Simulation summary

| Formula | Space group | System | Theory | Remark | Computed energy gap [eV] | experimental value |
|---|---|---|---|---|---|---|
| In4SnC2Se | P-6m2 | - | MN15-L | - | 0.0 | - |
| L10 TiRh | - | - | EV93 | - | 0.0 | TiRh (phase not stated): band gap = 0 eV (a metal, no gap) |
| Co2PdNi4 | I4mm | - | AM05 | - | 0.0 | - |
| Zn<sub>3</sub>Al<sub>4</sub>Ga | R-3m | +2.4% shear strain between [1-100] and [11-20] | r2SCAN+D3(BJ)+SOC | - | 0.0 | - |
| Li<sub>2</sub>MgCl<sub>4</sub> | Cmmm | - | SCAN+rVV10 | - | 6.8 | - |
| Ti4MoGeSi2 | Imm2 | - | HISS | - | 0.0 | - |
| HfZr<sub>2</sub>CrC<sub>4</sub> | P-1 | P-1 order | HSE03 | - | 0.0 | - |
| CaIr<sub>2</sub>In<sub>2</sub> | I4/mmm | +2% uniaxial strain along [001] | DFT-r2SCAN | - | 0.0 | - |
| Na<sub>2</sub>Sb<sub>2</sub>TeSe<sub>3</sub> | P1 | - | SCAN | - | 0.9 | - |
| TlYbBr3 | Pm-3m | on the lattice of CsYbBr3 | DD-PBE0 | 4f levels left out | 5.2 | - |
| MgAgInTe<sub>3</sub> | Cm | on the lattice of MgAgGaTe3 | M05-2X | - | 3.9 | - |
| SbNS<sub>2</sub>F<sub>6</sub> | C2/m | at 1 GPa | B3LYP | - | 3.9 | - |
| Ca<sub>3</sub>ZnO<sub>4</sub> | Amm2 | - | GW (G0W0@r2SCAN) | - | 4.1 | - |
| tetragonal YOF | - | - | DFT-r2SCAN | - | 5.6 | YOF (R-3m): band gap = 7.2 eV (powder) |
| Na<sub>2</sub>Li<sub>2</sub>IrO<sub>4</sub> | C2/m | - | DFT-PBEsol | - | 0.0 | - |
| Ag<sub>2</sub>SiO<sub>3</sub> | P2<sub>1</sub>2<sub>1</sub>2<sub>1</sub> | +1.6% uniaxial strain along [010] | r2SCANh | - | 1.8 | - |
| MgTe | F-43m | - | TASK | - | 4.4 | band gap = 3.5 eV (quoted in the Experimental column of Table 1) |
| alpha-nitrogen (N) | - | -1.2% uniaxial strain along [110] | HSE06+D3(BJ) | - | 9.4 | N2 (Pa-3): optical gap = 8.5 eV (film, 6 K, VUV absorption) |
| In<sub>2</sub>GaAlN<sub>4</sub> | Amm2 | -0.5% uniaxial strain along [100] | DFT-HSE06 | - | 1.9 | - |
| Hf<sub>3</sub>S<sub>3</sub>Se<sub>2</sub>Te | P3m1 | - | HSE06+D3(BJ) | - | 0.0 | - |
| HfSTe | P2<sub>1</sub>/m | - | rMS-RPBEl | - | 0.0 | - |
| Zr2Ti4TaMoGe4 | I4mm | - | DFT-HSE06 | - | 0.0 | - |
| α-Ga2O3 | R-3c | - | PBEsol+D3 | - | 2.8 | band gap = 5.1 eV (α, corundum) |
| PbN3Cl | P21/m | - | DFT-r2SCAN | - | 3.2 | - |